First-principles data

crystal; symmetry; case; lab value; functional; remark; result
epsilon-InSe; -; under uniaxial strain of +0.8% in the [0001] direction; unstrained InSe (P-6m2): band gap 1.31 eV (4 K, near-band-edge photoluminescence peak); r2SCAN+D3(BJ); -; calculated min. direct gap 0.889 eV
rock-salt SrTe; Fm-3m; -; -; DFT (LDA); doubtful: it includes the strain energy of another functional's geometry; heat of formation -1.8 eV/atom